Relaxed structures from a DFT study of Au on Mo's site in MoO3 (Pnma)

They can include metastable forms and reference structures, such as a clean host or a free molecule. Learned potentials proposed many of the starting structures, and made any amorphous part.

A periodic cell (AuMo31O96, charge -5), relaxed in r2SCAN+rVV10 with forces of up to 0.16 eV/Å left:
128
Lattice="0 7.3568 -7.8071 0 -7.3568 -7.8071 -13.7642 0 0" pbc="T T T"
Mo -5.435 0.92 -13.938
O -3.776 0.917 -13.811
O -1.215 -0.957 -13.722
O -7.774 0.919 -13.662
O -5.946 -0.928 -13.628
O -9.973 -0.896 -13.496
O -12.223 0.932 -13.423
Mo -8.312 -0.924 -13.341
Mo -1.451 -0.907 -12.012
Mo -1.452 2.757 -12.012
O -3.124 -0.893 -11.866
O -3.125 2.742 -11.866
O -5.708 -2.766 -11.753
O -5.672 0.918 -11.778
O -0.955 0.925 -11.771
O -0.97 -2.757 -11.678
O -10.681 -2.729 -11.671
O -12.898 -0.934 -11.683
O -12.903 2.784 -11.665
O -8.081 -0.908 -11.613
Mo -12.206 0.927 -11.612
O -8.085 2.758 -11.623
Mo -12.342 -2.746 -11.459
O -10.541 0.929 -11.406
Mo -5.501 -2.785 -10.021
Mo -5.489 0.918 -10.042
Mo -5.481 4.615 -10.024
O -1.215 -4.621 -9.864
O -3.839 -2.737 -9.862
O -1.301 -0.873 -9.863
O -1.306 2.722 -9.863
O -3.82 4.57 -9.864
O -3.833 0.923 -9.848
O -5.925 -4.613 -9.709
O -12.531 -2.758 -9.728
O -7.751 -2.753 -9.67
O -5.978 -0.911 -9.723
O -12.613 0.917 -9.734
O -7.787 0.923 -9.713
O -5.979 2.753 -9.726
O -12.527 4.626 -9.729
O -7.744 4.603 -9.675
O -10.095 -4.213 -9.607
O -9.954 -1.046 -9.586
O -9.951 2.873 -9.585
Mo -8.559 -4.811 -9.355
Mo -8.303 -0.985 -9.392
Mo -8.301 2.805 -9.391
O -9.55 -6.435 -8.712
Mo -1.359 -4.617 -8.127
Mo -1.481 -0.903 -8.131
Mo -1.479 2.755 -8.131
Mo -1.35 6.468 -8.126
O -3.027 -4.47 -7.891
O -12.949 -0.92 -7.861
O -3.15 -0.907 -7.924
O -12.94 2.771 -7.876
O -3.147 2.762 -7.915
O -3.018 6.311 -7.892
O -5.697 -6.439 -7.846
O -1.112 -6.431 -7.779
O -13.004 -4.463 -7.812
O -5.641 -2.738 -7.827
O -0.989 -2.692 -7.835
O -10.646 0.919 -7.811
O -5.69 0.926 -7.839
O -0.999 0.926 -7.791
O -0.977 4.541 -7.837
O -5.64 4.567 -7.825
O -13.001 6.315 -7.802
O -8.074 -4.495 -7.679
Mo -12.323 0.924 -7.73
O -8.094 2.742 -7.65
O -8.086 6.335 -7.675
O -10.738 -2.774 -7.577
O -8.092 -0.891 -7.647
O -10.73 4.635 -7.594
Mo -12.419 -2.789 -7.489
Mo -12.412 4.639 -7.491
Au -11.061 -6.432 -7.308
Mo -5.432 -2.744 -6.104
Mo -5.429 0.922 -6.121
Mo -5.437 4.584 -6.1
O -12.556 0.932 -5.957
O -3.769 0.924 -5.997
O -1.217 -4.552 -5.915
O -3.779 -2.719 -5.918
O -1.292 -0.927 -5.928
O -1.283 2.778 -5.927
O -3.785 4.566 -5.908
O -5.938 -4.591 -5.822
O -7.771 -2.733 -5.793
O -5.961 -0.905 -5.798
O -5.968 2.746 -5.785
O -7.779 4.572 -5.774
O -9.971 -4.613 -5.705
O -12.687 -2.725 -5.742
O -9.996 -0.904 -5.706
O -7.782 0.926 -5.735
O -9.993 2.752 -5.716
O -12.671 4.561 -5.746
Mo -8.31 -4.585 -5.548
Mo -8.35 -0.916 -5.497
Mo -8.352 2.758 -5.471
Mo -1.454 -0.913 -4.202
Mo -1.454 2.765 -4.202
O -12.902 -0.916 -3.97
O -3.119 -0.89 -3.988
O -5.552 0.913 -3.962
O -0.942 0.925 -3.95
O -3.119 2.737 -3.995
O -12.904 2.769 -3.957
O -10.683 -2.788 -3.87
O -5.692 -2.752 -3.949
O -0.972 -2.749 -3.87
O -10.623 0.931 -3.853
O -8.166 -0.962 -3.758
Mo -12.343 -2.757 -3.654
Mo -12.309 0.926 -3.71
O -8.207 2.78 -3.723
Mo -5.424 0.917 -2.225
O -1.205 -0.884 -2.055
O -7.628 0.888 -2.132
O -12.532 0.921 -2.038
O -3.772 0.917 -1.961
O -5.913 -0.92 -1.892
O -10.057 -1.276 -1.844
Mo -8.489 -0.783 -1.571

A periodic cell (AuMo63O192, charge -5), relaxed in r2SCAN+rVV10 with forces of up to 0.21 eV/Å left:
256
Lattice="0 0 -15.6142 13.7642 0 -7.8071 0 -14.7136 -7.8071" pbc="T T T"
Mo 12.344 -11.965 -27.657
O 8.194 -13.804 -27.463
O 10.678 -11.969 -27.503
O 12.846 -13.795 -27.377
O 12.823 -10.104 -27.328
Mo 8.333 -13.8 -25.725
O 6.121 -13.819 -25.606
O 9.988 -13.815 -25.488
O 12.516 -11.949 -25.482
O 9.93 -10.116 -25.522
O 12.499 -8.251 -25.482
O 7.836 -11.978 -25.387
Mo 5.191 -12.172 -25.005
O 4.211 -13.787 -24.359
Mo 12.311 -11.956 -23.758
Mo 12.292 -8.271 -23.756
Mo 12.288 -4.604 -23.774
O 10.65 -11.942 -23.577
O 10.631 -8.275 -23.575
O 10.625 -4.615 -23.588
O 8.101 -13.798 -23.515
O 12.799 -13.795 -23.468
O 8.117 -10.108 -23.498
O 12.816 -10.103 -23.467
O 8.112 -6.44 -23.509
O 12.819 -2.832 -23.473
O 12.813 -6.448 -23.431
O 5.674 -11.843 -23.334
Au 2.687 -13.793 -22.963
Mo 8.335 -13.795 -21.798
Mo 8.341 -10.109 -21.779
Mo 8.335 -6.434 -21.784
Mo 8.333 -2.759 -21.784
O 9.993 -13.796 -21.636
O 12.527 -11.931 -21.592
O 9.999 -10.113 -21.611
O 12.498 -8.28 -21.58
O 9.992 -6.423 -21.615
O 12.493 -4.605 -21.576
O 9.986 -2.77 -21.606
O 12.588 -0.945 -21.563
O 5.998 -13.798 -21.511
O 7.823 -11.952 -21.481
O 7.826 -8.266 -21.469
O 5.994 -6.426 -21.476
O 7.802 -4.593 -21.483
O 5.998 -10.09 -21.435
O 1.512 -13.798 -21.251
O 3.807 -11.964 -21.332
O 1.134 -10.048 -21.339
O 3.778 -8.252 -21.322
Mo 5.469 -11.944 -21.202
Mo 5.434 -8.264 -21.184
Mo 12.33 -11.955 -19.861
Mo 12.289 -8.268 -19.853
Mo 12.299 -4.588 -19.852
Mo 12.347 -0.912 -19.852
O 10.669 -11.97 -19.675
O 10.626 -8.268 -19.681
O 10.637 -4.588 -19.667
O 10.681 -0.912 -19.704
O 8.134 -13.797 -19.607
O 12.851 -13.796 -19.609
O 8.115 -10.111 -19.604
O 12.823 -10.106 -19.553
O 8.1 -6.423 -19.613
O 12.812 -6.437 -19.563
O 8.077 -2.749 -19.625
Mo 1.584 -13.794 -19.461
O 5.711 -11.966 -19.467
O 0.921 -11.916 -19.467
O 0.87 -8.241 -19.532
O 5.68 -8.246 -19.451
O 5.651 -4.586 -19.454
O 12.829 -2.772 -19.524
O 3.111 -10.111 -19.422
O 3.086 -6.416 -19.382
O 3.245 -13.792 -19.277
Mo 1.448 -10.11 -19.27
Mo 1.421 -6.433 -19.241
Mo 8.341 -13.797 -17.878
Mo 8.337 -10.107 -17.878
Mo 8.315 -6.418 -17.885
Mo 8.284 -2.73 -17.892
O 9.996 -13.796 -17.686
O 12.601 -11.96 -17.718
O 9.994 -10.104 -17.722
O 12.493 -8.239 -17.699
O 9.972 -6.418 -17.718
O 12.502 -4.623 -17.676
O 9.943 -2.751 -17.717
O 12.514 -0.928 -17.675
O 5.983 -13.798 -17.588
O 7.822 -11.953 -17.581
O 6.002 -10.103 -17.587
O 7.811 -8.267 -17.577
O 5.976 -6.418 -17.565
O 7.79 -4.594 -17.577
O 1.246 -2.811 -17.563
O 7.819 -0.916 -17.571
O 1.186 -13.795 -17.537
O 3.812 -11.887 -17.454
O 1.221 -10.021 -17.528
O 3.796 -8.26 -17.451
O 1.19 -6.423 -17.518
O 6.002 -2.746 -17.534
O 3.701 -1.267 -17.514
O 3.797 -4.504 -17.43
Mo 5.465 -11.943 -17.284
Mo 5.452 -8.243 -17.284
Mo 5.452 -4.514 -17.254
Mo 5.265 -0.768 -17.222
Mo 12.441 -11.983 -15.98
Mo 12.288 -8.27 -15.966
Mo 12.313 -0.92 -15.951
Mo 12.296 -4.604 -15.95
O 10.778 -11.849 -15.76
O 10.624 -8.26 -15.778
O 10.634 -4.599 -15.769
O 10.653 -0.939 -15.764
O 8.083 -13.793 -15.716
O 12.715 -13.795 -15.66
O 0.895 -11.901 -15.703
O 8.116 -10.121 -15.704
O 12.813 -10.043 -15.664
O 0.864 -8.25 -15.653
O 8.109 -6.437 -15.702
O 8.12 -2.772 -15.691
O 12.819 -2.773 -15.659
Mo 1.495 -13.793 -15.601
O 3.166 -13.796 -15.642
O 5.686 -11.96 -15.557
O 5.675 -8.282 -15.551
O 12.813 -6.426 -15.623
O 0.857 -4.633 -15.645
O 0.816 -1.064 -15.632
O 3.095 -10.091 -15.51
O 3.08 -6.414 -15.521
O 5.669 -4.599 -15.516
O 5.67 -1.018 -15.527
Mo 1.429 -10.1 -15.385
O 3.056 -2.718 -15.43
Mo 1.417 -6.416 -15.338
Mo 1.383 -2.725 -15.294
Mo 8.349 -13.796 -13.991
Mo 8.327 -10.122 -13.973
Mo 8.332 -6.444 -13.976
Mo 8.343 -2.769 -13.972
O 10.009 -13.793 -13.888
O 1.214 -13.794 -13.839
O 12.583 -11.931 -13.754
O 9.98 -10.11 -13.793
O 12.49 -8.27 -13.766
O 9.989 -6.454 -13.809
O 12.502 -4.595 -13.773
O 10 -2.768 -13.802
O 12.531 -0.945 -13.785
O 7.799 -11.964 -13.672
O 1.174 -10.07 -13.66
O 5.97 -10.126 -13.671
O 7.796 -8.286 -13.677
O 5.988 -6.448 -13.676
O 7.821 -4.611 -13.664
O 7.822 -0.927 -13.674
O 5.977 -13.794 -13.633
O 3.786 -11.955 -13.596
O 3.783 -8.249 -13.563
O 1.22 -6.437 -13.605
O 5.998 -2.783 -13.638
O 3.78 -4.619 -13.521
O 1.151 -2.825 -13.538
O 3.809 -0.919 -13.511
Mo 5.436 -8.28 -13.375
Mo 5.436 -4.61 -13.376
Mo 5.471 -0.93 -13.384
Mo 5.427 -11.956 -13.337
Mo 12.331 -0.924 -12.055
Mo 12.295 -8.287 -12.043
Mo 12.291 -4.61 -12.046
O 10.633 -8.286 -11.859
O 10.628 -4.61 -11.877
O 10.67 -0.911 -11.87
O 0.905 -11.925 -11.832
O 8.068 -10.13 -11.816
O 0.85 -8.262 -11.769
O 8.096 -6.453 -11.81
O 12.81 -6.439 -11.755
O 8.112 -2.768 -11.799
O 3.163 -13.787 -11.707
O 3.074 -10.068 -11.707
O 0.869 -4.634 -11.727
O 12.827 -2.77 -11.747
O 0.926 -0.961 -11.659
O 5.718 -0.917 -11.652
Mo 1.484 -13.794 -11.579
O 5.558 -11.932 -11.601
O 5.648 -8.282 -11.649
O 3.085 -6.46 -11.582
O 5.678 -4.626 -11.644
O 3.115 -2.772 -11.61
Mo 1.421 -10.107 -11.475
Mo 1.451 -2.767 -11.463
Mo 1.42 -6.443 -11.437
Mo 8.27 -10.156 -10.084
Mo 8.312 -6.463 -10.08
Mo 8.337 -2.774 -10.072
O 1.25 -13.797 -9.912
O 9.969 -6.461 -9.912
O 12.495 -4.635 -9.892
O 9.994 -2.777 -9.918
O 12.604 -0.917 -9.912
O 1.24 -10.059 -9.753
O 7.788 -8.283 -9.772
O 5.979 -6.459 -9.757
O 7.81 -4.611 -9.771
O 6.003 -2.777 -9.775
O 7.824 -0.926 -9.772
O 3.662 -11.569 -9.671
O 6.003 -10.126 -9.726
O 1.191 -6.456 -9.712
O 1.222 -2.855 -9.721
O 3.813 -0.992 -9.65
O 3.801 -8.387 -9.622
O 3.798 -4.624 -9.642
Mo 5.454 -4.644 -9.472
Mo 5.466 -0.94 -9.478
Mo 5.457 -8.379 -9.44
Mo 12.443 -0.893 -8.174
O 10.78 -1.029 -7.956
O 8.12 -2.761 -7.9
O 0.895 -0.975 -7.895
O 0.815 -11.808 -7.824
O 0.847 -8.241 -7.834
O 0.865 -4.626 -7.848
O 5.672 -8.275 -7.698
O 3.079 -6.467 -7.718
O 5.676 -4.604 -7.74
O 3.098 -2.783 -7.706
O 5.687 -0.916 -7.749
O 3.047 -10.137 -7.602
Mo 1.431 -2.775 -7.58
Mo 1.375 -10.145 -7.48
Mo 1.418 -6.458 -7.529
O 1.176 -2.811 -5.854
O 5.975 -2.758 -5.881
O 7.805 -0.916 -5.876
O 1.222 -6.435 -5.796
O 3.786 -4.63 -5.756
O 3.783 -0.923 -5.784
Mo 5.439 -4.597 -5.569
Mo 5.429 -0.924 -5.553
O 0.852 -4.615 -3.958
O 0.911 -0.951 -4.03
O 3.078 -2.812 -3.901
O 5.592 -0.969 -3.823
Mo 1.425 -2.77 -3.671

A periodic cell (AuMo31O96, charge -5), relaxed in r2SCAN+rVV10 with forces of up to 0.33 eV/Å left:
128
Lattice="0 7.3568 -7.8071 0 -7.3568 -7.8071 -13.7642 0 0" pbc="T T T"
Mo -5.384 0.906 -13.959
O -3.727 0.918 -13.801
O -5.911 -0.943 -13.658
O -1.248 -0.934 -13.7
O -7.718 0.893 -13.717
O -9.947 -0.843 -13.557
Mo -8.293 -0.92 -13.375
O -12.455 0.925 -13.372
Mo -1.482 -0.906 -11.986
Mo -1.462 2.761 -11.984
O -5.641 -2.769 -11.781
O -10.75 -2.677 -11.76
O -3.154 -0.917 -11.847
O -5.613 0.908 -11.803
O -3.133 2.761 -11.826
O -0.988 -2.746 -11.658
O -8.062 -0.893 -11.651
Mo -12.289 0.921 -11.676
O -0.998 0.925 -11.702
O -8.058 2.713 -11.693
O -12.974 -0.921 -11.578
O -12.931 2.776 -11.572
O -10.62 0.89 -11.465
Mo -12.389 -2.743 -11.435
Mo -5.391 0.892 -10.069
Mo -5.373 4.555 -10.054
Mo -5.439 -2.802 -10.047
O -1.211 -4.623 -9.864
O -3.782 -2.66 -9.854
O -3.735 0.906 -9.886
O -3.718 4.556 -9.865
O -5.735 -4.64 -9.754
O -1.331 -0.881 -9.815
O -1.293 2.723 -9.813
O -7.666 4.532 -9.792
O -9.983 -3.816 -9.724
O -12.5 -2.789 -9.697
O -7.605 -2.711 -9.722
O -5.895 -0.894 -9.74
O -7.729 0.896 -9.75
O -5.905 2.726 -9.745
O -12.527 4.641 -9.693
O -9.879 -1.089 -9.618
O -12.631 0.928 -9.583
O -9.917 2.781 -9.636
Mo -8.226 -1.028 -9.424
Mo -8.265 2.706 -9.449
Mo -8.803 -4.901 -9.247
O -9.888 -6.054 -8.508
Mo -1.37 -4.635 -8.128
Mo -1.49 -0.918 -8.084
Mo -1.486 2.741 -8.088
Mo -1.438 6.446 -8.114
Au -11.557 -7.016 -8.005
O -5.614 -6.474 -7.876
O -3.043 -4.505 -7.916
O -5.598 -2.76 -7.858
O -3.154 -0.896 -7.857
O -5.614 0.93 -7.861
O -3.156 2.737 -7.907
O -5.622 4.54 -7.855
O -3.103 6.324 -7.869
O -1.144 -6.455 -7.787
O -13.016 -4.51 -7.8
O -1.002 -2.72 -7.818
O -12.943 -0.966 -7.775
Mo -12.314 0.879 -7.769
O -10.638 0.869 -7.768
O -12.952 2.785 -7.774
O -0.995 4.562 -7.815
O -13.053 6.341 -7.814
O -8.011 -4.447 -7.692
O -8.036 -0.909 -7.664
O -1.005 0.918 -7.742
O -8.059 2.747 -7.721
O -8.042 6.322 -7.712
O -10.726 4.539 -7.617
O -10.747 -2.828 -7.512
Mo -12.406 4.599 -7.49
Mo -12.427 -2.843 -7.448
Mo -5.384 -2.77 -6.14
Mo -5.407 0.911 -6.135
Mo -5.412 4.57 -6.127
O -3.73 -2.78 -5.967
O -5.904 -4.617 -5.863
O -1.238 -4.58 -5.89
O -1.268 -0.97 -5.907
O -12.572 0.931 -5.897
O -3.752 0.954 -5.948
O -1.331 2.813 -5.909
O -3.759 4.541 -5.947
O -9.954 -4.72 -5.764
O -7.745 -2.757 -5.804
O -5.894 -0.928 -5.84
O -7.74 0.918 -5.809
O -5.962 2.741 -5.794
O -7.771 4.563 -5.769
O -12.679 4.671 -5.764
O -12.704 -2.812 -5.701
O -9.968 -0.911 -5.677
O -9.946 2.721 -5.738
Mo -8.299 -4.617 -5.628
Mo -8.309 -0.933 -5.57
Mo -8.31 2.733 -5.445
Mo -1.489 -0.928 -4.189
Mo -1.494 2.767 -4.183
O -5.587 -2.796 -3.976
O -3.158 -0.959 -4.04
O -12.884 -0.937 -3.973
O -5.612 0.876 -3.971
O -1.042 0.92 -3.983
O -12.937 2.818 -4.03
O -3.158 2.778 -3.959
Mo -12.302 0.946 -3.875
O -10.685 -2.803 -3.842
O -0.972 -2.757 -3.837
O -8.024 -0.96 -3.846
O -10.61 1.013 -3.758
O -8.21 2.667 -3.711
Mo -12.346 -2.751 -3.627
Mo -5.394 0.893 -2.242
O -12.743 0.997 -2.216
O -3.737 0.796 -2.052
O -1.289 -0.9 -2.046
O -7.651 0.788 -1.977
O -9.867 -1.098 -1.884
O -5.888 -0.991 -1.924
Mo -8.212 -0.988 -1.658

A periodic cell (AuMo63O192, charge -5), relaxed in r2SCAN+rVV10 with forces of up to 0.19 eV/Å left:
256
Lattice="0 0 -15.6142 13.7642 0 -7.8071 0 -14.7136 -7.8071" pbc="T T T"
Mo 12.299 -11.959 -27.634
O 8.125 -13.821 -27.457
O 10.631 -11.948 -27.493
O 12.777 -13.798 -27.324
O 12.787 -10.098 -27.315
Mo 8.318 -13.795 -25.723
O 6.056 -13.892 -25.465
O 9.975 -13.866 -25.524
O 12.484 -11.947 -25.465
O 9.923 -10.065 -25.508
O 12.469 -8.232 -25.481
O 7.913 -11.985 -25.41
Mo 4.955 -12.254 -24.841
O 3.933 -13.415 -24.037
Mo 12.262 -8.263 -23.755
Mo 12.269 -4.594 -23.764
Mo 12.268 -11.957 -23.743
O 10.605 -11.951 -23.584
O 10.601 -8.248 -23.571
O 10.606 -4.6 -23.584
O 8.107 -13.808 -23.523
O 8.118 -10.097 -23.497
O 12.772 -10.092 -23.475
O 8.123 -6.424 -23.518
O 12.802 -2.8 -23.455
Au 2.224 -14.241 -23.398
O 12.748 -13.795 -23.442
O 12.789 -6.43 -23.43
O 5.728 -11.718 -23.29
Mo 8.325 -13.788 -21.802
Mo 8.328 -10.107 -21.782
Mo 8.331 -6.435 -21.794
Mo 8.335 -2.765 -21.804
O 9.982 -13.794 -21.623
O 12.47 -11.903 -21.591
O 9.986 -10.111 -21.609
O 12.463 -8.264 -21.577
O 9.987 -6.419 -21.611
O 12.476 -4.59 -21.573
O 9.99 -2.773 -21.64
O 5.989 -13.803 -21.54
O 7.814 -11.954 -21.484
O 7.821 -8.262 -21.47
O 5.994 -6.414 -21.484
O 7.801 -4.593 -21.489
O 12.541 -0.933 -21.547
O 3.764 -12.046 -21.398
O 5.971 -10.075 -21.381
Mo 5.419 -11.95 -21.258
O 1.093 -10.067 -21.331
O 3.762 -8.249 -21.321
O 1.282 -13.81 -21.174
Mo 5.419 -8.262 -21.192
Mo 12.287 -11.944 -19.86
Mo 12.256 -8.259 -19.851
Mo 12.274 -4.582 -19.849
Mo 12.303 -0.912 -19.833
O 10.627 -11.944 -19.66
O 10.594 -8.27 -19.67
O 10.612 -4.577 -19.668
O 10.636 -0.944 -19.695
O 8.102 -13.806 -19.618
O 12.773 -13.789 -19.638
O 8.115 -10.112 -19.602
O 8.105 -6.431 -19.609
O 12.777 -6.425 -19.558
O 8.129 -2.774 -19.634
Mo 1.515 -13.795 -19.467
O 5.659 -11.978 -19.511
O 12.787 -10.092 -19.545
O 0.845 -8.238 -19.524
O 5.66 -4.595 -19.462
O 12.815 -2.77 -19.52
O 0.881 -11.916 -19.403
O 3.079 -10.121 -19.436
O 5.665 -8.207 -19.449
O 3.065 -6.425 -19.383
O 3.188 -13.805 -19.328
Mo 1.417 -10.11 -19.263
Mo 1.401 -6.427 -19.239
Mo 8.316 -13.801 -17.89
Mo 8.324 -10.119 -17.877
Mo 8.332 -6.443 -17.885
Mo 8.345 -2.772 -17.904
O 9.972 -13.799 -17.71
O 12.568 -11.958 -17.713
O 9.979 -10.118 -17.703
O 12.467 -8.236 -17.687
O 9.989 -6.44 -17.722
O 12.486 -4.62 -17.673
O 10.001 -2.777 -17.717
O 12.485 -0.94 -17.655
O 5.947 -13.812 -17.608
O 7.791 -11.962 -17.595
O 5.971 -10.111 -17.63
O 7.801 -8.278 -17.574
O 5.968 -6.432 -17.568
O 7.811 -4.613 -17.58
O 6.036 -2.792 -17.607
O 7.822 -0.961 -17.592
O 3.767 -11.898 -17.473
O 1.208 -10.003 -17.518
O 3.768 -8.286 -17.458
O 1.168 -6.409 -17.512
O 3.786 -4.57 -17.458
O 1.207 -2.767 -17.544
O 3.83 -1.046 -17.515
O 1.136 -13.805 -17.447
Mo 5.423 -11.96 -17.321
Mo 5.426 -8.285 -17.308
Mo 5.44 -4.597 -17.285
Mo 5.483 -0.948 -17.293
Mo 12.411 -11.987 -15.975
Mo 12.27 -8.276 -15.956
Mo 12.286 -4.607 -15.946
Mo 12.288 -0.925 -15.93
O 10.747 -11.871 -15.754
O 10.607 -8.262 -15.762
O 10.623 -4.607 -15.761
O 8.078 -13.789 -15.722
O 12.688 -13.804 -15.652
O 0.865 -11.893 -15.665
O 8.075 -10.133 -15.708
O 12.789 -10.056 -15.658
O 0.831 -8.232 -15.662
O 8.104 -6.438 -15.713
O 8.116 -2.775 -15.713
O 10.627 -0.953 -15.748
Mo 1.477 -13.798 -15.609
O 3.149 -13.805 -15.623
O 5.657 -11.952 -15.602
O 5.662 -8.299 -15.578
O 12.801 -6.431 -15.62
O 0.825 -4.612 -15.642
O 5.653 -4.585 -15.553
O 12.809 -2.781 -15.649
O 0.774 -1.033 -15.594
O 5.679 -0.987 -15.552
O 3.066 -10.097 -15.48
O 3.052 -6.42 -15.528
O 3.037 -2.781 -15.498
Mo 1.398 -10.101 -15.384
Mo 1.39 -6.425 -15.34
Mo 1.371 -2.752 -15.293
Mo 8.323 -13.797 -13.996
Mo 8.304 -10.123 -13.978
Mo 8.32 -6.437 -13.984
Mo 8.327 -2.76 -13.988
O 9.981 -13.781 -13.859
O 1.184 -13.79 -13.801
O 9.958 -10.116 -13.816
O 12.481 -8.266 -13.76
O 9.976 -6.439 -13.814
O 12.497 -4.591 -13.768
O 9.982 -2.771 -13.812
O 12.505 -0.966 -13.775
O 5.973 -13.803 -13.685
O 7.772 -11.963 -13.669
O 12.553 -11.943 -13.73
O 5.947 -10.124 -13.652
O 1.099 -10.016 -13.671
O 7.781 -8.279 -13.692
O 5.98 -6.432 -13.71
O 7.793 -4.599 -13.687
O 5.963 -2.769 -13.67
O 7.804 -0.926 -13.685
O 3.775 -11.972 -13.587
O 3.779 -8.216 -13.579
O 1.192 -6.428 -13.609
O 3.778 -0.882 -13.578
O 3.771 -4.621 -13.537
O 1.182 -2.816 -13.544
Mo 5.43 -8.271 -13.383
Mo 5.428 -4.602 -13.384
Mo 5.437 -0.911 -13.41
Mo 5.419 -11.965 -13.316
Mo 12.274 -8.278 -12.037
Mo 12.283 -4.597 -12.042
Mo 12.294 -0.923 -12.047
O 0.865 -11.893 -11.888
O 10.611 -8.27 -11.87
O 10.62 -4.59 -11.878
O 10.632 -0.937 -11.875
O 8.072 -10.117 -11.829
O 3.011 -10.002 -11.796
O 0.794 -8.239 -11.756
O 8.094 -6.428 -11.829
O 8.093 -2.764 -11.817
Mo 1.463 -13.768 -11.67
O 5.643 -8.24 -11.665
O 12.796 -6.428 -11.748
O 0.847 -4.624 -11.726
O 5.661 -4.617 -11.658
O 12.816 -2.764 -11.733
O 5.657 -0.92 -11.677
O 3.148 -13.734 -11.62
O 5.548 -12.017 -11.601
O 3.054 -6.467 -11.58
O 3.09 -2.765 -11.603
O 0.886 -0.97 -11.601
Mo 1.375 -10.089 -11.492
Mo 1.392 -6.439 -11.427
Mo 1.428 -2.766 -11.427
Mo 8.262 -10.151 -10.094
Mo 8.322 -6.447 -10.097
Mo 8.317 -2.77 -10.089
O 1.069 -13.74 -10.017
O 9.981 -6.419 -9.932
O 12.481 -4.613 -9.879
O 9.974 -2.767 -9.928
O 12.545 -0.914 -9.898
O 3.724 -11.273 -9.789
O 1.24 -10.068 -9.761
O 7.822 -8.243 -9.784
O 5.987 -6.441 -9.761
O 7.791 -4.596 -9.781
O 5.979 -2.775 -9.794
O 7.792 -0.926 -9.782
O 6.088 -10.063 -9.747
O 1.167 -6.445 -9.703
O 1.22 -2.868 -9.692
O 3.777 -0.999 -9.655
O 3.828 -8.413 -9.63
O 3.786 -4.635 -9.649
Mo 5.443 -4.647 -9.475
Mo 5.431 -0.948 -9.498
Mo 5.486 -8.376 -9.435
Mo 12.359 -0.897 -8.161
O 10.694 -0.996 -7.956
O 8.107 -2.765 -7.917
O 0.8 -11.828 -7.821
O 0.83 -8.253 -7.829
O 0.851 -4.633 -7.83
O 0.874 -0.99 -7.843
O 5.661 -0.93 -7.767
O 5.684 -8.264 -7.68
O 3.058 -6.476 -7.71
O 5.661 -4.596 -7.745
O 3.083 -2.781 -7.684
O 3.026 -10.15 -7.567
Mo 1.353 -10.164 -7.473
Mo 1.398 -6.469 -7.521
Mo 1.417 -2.783 -7.545
O 5.973 -2.766 -5.902
O 7.808 -0.926 -5.898
O 1.199 -6.435 -5.786
O 1.178 -2.832 -5.817
O 3.772 -0.912 -5.753
O 3.779 -4.623 -5.746
Mo 5.434 -4.596 -5.58
Mo 5.429 -0.922 -5.599
O 0.902 -0.947 -4.04
O 0.848 -4.602 -3.93
O 5.676 -0.978 -3.883
O 3.076 -2.787 -3.839
Mo 1.416 -2.747 -3.654
